Calculations on rhombohedral ordered Ge0.1Sn0.9 in R3m, #160 (biaxially strained by -1.5% in the (0001) plane) with r²SCAN yield a lowest optical-branch frequency at the BZ center (negative for an imaginary mode) of 27.60 1/cm.
Calculations on rhombohedral Ba2SrMn2O8 in R-3m, #166 (biaxially strained by +0.75% in the (0001) plane) with r²SCAN yield a cell volume per atom of 15 Å³ per atom.
With HSE06, we obtain for zinc-blende CdTe in F-43m (+3% shear strain between [001] and [110]) a lowest optical-branch frequency at the BZ center (negative for an imaginary mode) of 134.9 1/cm.
With PBEsol, we obtain for orthorhombic Pt3Pd3Ag3In2Ga in Cmm2, #35 a formation enthalpy of -0.3 eV/atom.
With HSE06, we obtain for orthorhombic ordered Mg0.25Zn0.75O in Cmmm, #65 a calculated band gap of 3.1 eV. In the lab, Mg0.25Zn0.75O (alloy, wurtzite, P63mc) shows a band gap of 3.8 eV (film, 300 K, optical absorption).
With PET-OMat-S (machine-learned potential), we obtain for orthorhombic V5Si in Cmmm, #65 a cell volume per atom of 13 Å³ per atom.
With PET-OMat-S (machine-learned potential), we obtain for RuAl7 in P4/mmm an elastic stiffness c44 of 17.47 GPa, a VRH Poisson's ratio of 0.370, a longitudinal wave speed c_L in a polycrystal of 6.015 km s⁻¹, a transverse elastic wave velocity in the polycrystal of 2.735 km s⁻¹ and a θ_D from the mean sound velocity of 368.7 K.
Calculations on monoclinic Ru2Co2Ni in P2/m, #10 (biaxially strained by -2% in the (001) plane) with PBEsol+SOC yield a D(E) averaged from about 0.2 eV below to about 0.2 eV above E_F of 1.288 states/eV per atom, a maximum local spin moment of 1.720 Bohr magnetons and a largest orbital moment magnitude on any atom of 0.079 Bohr magnetons.
With PBEsol, we obtain for trigonal PtPbBiO6 in P312, #149 (+2.4% (0001) biaxial strain, out-of-plane dimension fixed) a lowest optical-branch frequency at the BZ center (negative for an imaginary mode) of 67.36 1/cm.
With PBEsol, we obtain for HfMo2NbN4 in Pmm2 a G_Hill of 188.7 GPa, a Hill Young's modulus E_H of 477.1 GPa, a VRH Poisson's ratio of 0.264, a longitudinal wave speed c_L in a polycrystal of 7.514 km s⁻¹, a transverse elastic wave velocity in the polycrystal of 4.252 km s⁻¹ and a θ_D from the mean sound velocity of 646.5 K.
With LDA, we obtain for cubic CaBrF in F-43m, #216 a total (electronic + ionic) dielectric constant of 31.
Calculations on CuAl2PS2 in I-4m2 with r²SCAN yield a m_h* (harmonic average over directions) of 0.737 m_e.
Calculations on L12 TiPd3 (biaxially strained by -0.75% in the (111) plane) with HSE06 yield a ⟨v_F⟩ of 3.195 10⁵ m/s, an E_strain of 2.093 meV per atom and a mean biaxial stress (tension positive) of -3.078 GPa.
Calculations on tetragonal HfAl2Mn3 in P4/mmm, #123 (+3.6% shear deformation between [100] and [001]) with PBEsol+SOC yield a D(E) averaged from about 0.2 eV below to about 0.2 eV above E_F of 1.050 states/eV per atom, a maximum local spin moment of 2.743 Bohr magnetons and a largest orbital moment magnitude on any atom of 0.033 Bohr magnetons.
With PET-MAD-S 1.6 (machine-learned potential), we obtain for monoclinic MgCd2BeTe4 in Pm, #6 a formation enthalpy of -0.6 eV/atom.
Calculations on orthorhombic InAl6P7 in Imm2, #44 with vdW-DF2 yield a m_h* (harmonic average over directions) of 0.497 m_e.
Calculations on orthorhombic InAl5Sb6 in C222, #21 with PBEsol yield a formation enthalpy of -0.1 eV/atom.
Calculations on rhombohedral Li3MoO3F3 in R3, #146 with r²SCAN yield a total (electronic + ionic) dielectric constant of 10.
Calculations on Li6SbAs in P-6m2 (1 + 1 superlattice) with LC-ωPBE yield a calculated band gap of 4.9 eV.
Calculations on rhombohedral In3Ga2P3Sb2 in R3m, #160 (uniaxially strained by +3% along [1-100]) with PET-OMat-S+D3(BJ) (machine-learned potential) yield a cell volume per atom of 27 Å³ per atom.
With HSE06, we obtain for tetragonal Y2AsO2 in I4/mmm, #139 a compression modulus of 82 GPa.
With rVV10, we obtain for As2Se3 in P-3m1 (+1.6% biaxial strain in the (0001) plane) a lowest optical-branch frequency at the BZ center (negative for an imaginary mode) of -33.58 1/cm.
Calculations on monoclinic C6N4 in P2_1/c, #14 (at 2 GPa) with r2SCAN+D3(BJ) yield a calculated band gap of 2.1 eV.
With r²SCAN, we obtain for triclinic Mg2Cd4SeS3Te2 in P1, #1 a transverse elastic wave velocity in the polycrystal of 1.886 km s⁻¹ and a θ_D from the mean sound velocity of 207.6 K.